{"compound": "ordered Sr0.5Ca0.5Sb2O6", "space_group": "P-31m", "method": "DFT-PBEsol", "volumetric mass density [g/cm³]": 5.320, "⟨d_NN⟩ [Å]": 2.056, "a [Å]": 5.288, "unit cell dimension c [Å]": 10.40, "mean distance between the strontium site and the 6 closest atoms [Å]": 2.539}
{"compound": "Ba3Mo2O7", "space_group": "I4/mmm", "system": "biaxially strained by -3% in the (110) plane, cell otherwise fixed", "method": "vdW-DF-cx", "calculated band-gap energy [eV]": 0.00}
{"compound": "Nb3B4", "space_group": "Immm", "system": "-2% equibiaxial strain in (001)", "method": "DFT-PBE", "atomic volume [Å3/atom]": 10.2, "observed": "unstrained Nb3B4 (Immm): volume 10.97 Å³/atom (diffraction)"}
{"compound": "berlinite AlPO4", "system": "external pressure of 5 GPa", "method": "DFT-HSE06", "calculated band-gap energy [eV]": 7.75, "observed": "AlPO4 (phase not stated) at ambient pressure: optical gap 8.1 eV"}
{"compound": "B8 BaO", "system": "-1% equibiaxial strain in (0001)", "method": "DFT-r2SCAN", "lowest zone-centre optic mode frequency (negative when imaginary) [cm-1]": 81.32, "average high-frequency dielectric constant": 4.202, "mean long-wavelength refractive index": 2.050, "optical birefringence (extraordinary minus ordinary)": 0.055, "observed": "unstrained BaO (Fm-3m): refractive index 1.98 (at 589.3 nm, 293 K); unstrained BaO (rock-salt, Fm-3m): electronic permittivity 3.8"}
{"compound": "BeZnO2", "space_group": "Pmn21", "system": "-3% equibiaxial strain in (001)", "method": "SevenNet-l3i5 (machine-learned potential)", "atomic volume [Å3/atom]": 9.0}
{"compound": "SrHgPBr", "space_group": "Pmm2", "system": "uniaxially strained by +2% along [001], zero transverse strain", "method": "DFT-PBE", "remark": "without LO-TO splitting", "ω_max(Γ) [cm-1]": 330}
{"compound": "YAlSe3", "space_group": "R32", "system": "-1% equibiaxial strain in (0001)", "method": "PBE0@PBE", "calculated lowest direct band-gap energy E_dir [eV]": 2.782}
{"compound": "Mn6AuAlC2", "space_group": "P4/mmm", "method": "DFT-PBEsol", "D(E) averaged from about 0.2 eV below to about 0.2 eV above E_F [states/eV per atom]": 0.666, "spin polarization ratio near the Fermi energy [%]": -8.65, "Voigt–Reuss–Hill shear modulus [GPa]": 114.9, "polycrystalline Young's modulus (Hill) [GPa]": 290.9, "C11 [GPa]": 434.5, "C12 [GPa]": 106.8}
{"compound": "Rb2Co3HfF12", "space_group": "R-3m", "method": "PBE+U", "maximum site-projected spin moment [μ_B]": 2.790}
{"compound": "MnP-type NiSi", "space_group": "Pnma", "system": "-3% equibiaxial strain in (001)", "method": "rSCAN", "calculated band-gap energy [eV]": 0.00, "observed": "unstrained NiSi (Pnma): band gap 0 eV (metallic, no gap)"}
{"compound": "ordered Zr0.5Ti0.5Si", "space_group": "Pmc21", "system": "+2.4% equibiaxial strain in (001)", "method": "SCAN", "calculated band-gap energy [eV]": 0.00}
{"compound": "ordered Ga0.25Al0.75N", "space_group": "C2/m", "system": "+1% equibiaxial strain in (001)", "method": "DFT-PBEsol", "calculated band-gap energy [eV]": 2.58, "observed": "Ga0.25Al0.75N (alloy, wurtzite, P63mc): band gap 5.25 eV (film, 300 K, deep-UV photoluminescence)"}
{"compound": "TaNbO5", "space_group": "Pmn21", "method": "DFT (LDA)", "calculated lowest direct band-gap energy E_dir [eV]": 2.478}
{"compound": "1T-TiSSe", "method": "optB88-vdW", "D(E) averaged from about 0.2 eV below to about 0.2 eV above E_F [states/eV per atom]": 0.198, "mean Fermi speed [10⁵ m/s]": 3.258, "Voigt–Reuss–Hill shear modulus [GPa]": 24.91, "polycrystalline Young's modulus (Hill) [GPa]": 61.70, "C11 [GPa]": 123.8, "C12 [GPa]": 29.29}
{"compound": "ZrSiO4", "space_group": "P21/m", "method": "DFT-PBE", "atomic volume [Å3/atom]": 11.2, "observed": "ZrSiO4 (I41/amd): volume 10.91 Å³/atom (diffraction)"}
{"compound": "L12-ordered Fe3Pt", "method": "DFT-r2SCAN", "atomic volume [Å3/atom]": 13.2, "observed": "volume 14.49 Å³/atom (diffraction)"}
{"compound": "hexagonal WSi2", "space_group": "P6222", "system": "-2% equibiaxial strain in (11-20)", "method": "DFT-r2SCAN", "remark": "without LO-TO splitting", "ω_max(Γ) [cm-1]": 453, "observed": "WSi2 (I4/mmm): highest zone-centre phonon 450 cm⁻¹ (film, Raman scattering)"}
{"compound": "TmP", "space_group": "Fm-3m", "method": "DFT-PBEsol", "atomic volume [Å3/atom]": 21.2}
{"compound": "BaPbNb2O6", "space_group": "P4mm", "system": "+1% equibiaxial strain in (001)", "method": "CHGNet 0.3.0 (machine-learned potential)", "atomic volume [Å3/atom]": 14.4}
{"compound": "Mn3InGaO6", "space_group": "Cm", "method": "DFT-r2SCAN", "maximum site-projected spin moment [μ_B]": 4.440}
{"compound": "TaNbAsP", "space_group": "Imm2", "system": "-0.5% biaxial strain in the (100) plane", "method": "DFT (LDA)", "calculated band-gap energy [eV]": 0.00}
{"compound": "MgCdZnSe3", "space_group": "P3m1", "method": "MACE-MPA-0+D3(BJ) (machine-learned potential)", "lowest zone-centre optic mode frequency (negative when imaginary) [cm-1]": 30.41}
{"compound": "PtSTe", "space_group": "Cm", "system": "+3% uniaxial strain along [010]", "method": "WC", "D(E) averaged from about 0.4 eV below to about 0.4 eV above E_F [states/eV per atom]": 0.293}